{"formula": "MnP-type iridium monosilicide", "sg": "Pnma", "experimental value": "volume 13.99 Å³/atom (diffraction)", "xc": "PET-OMAD-S (machine-learned potential)", "volume per atom [Å3/atom]": 14}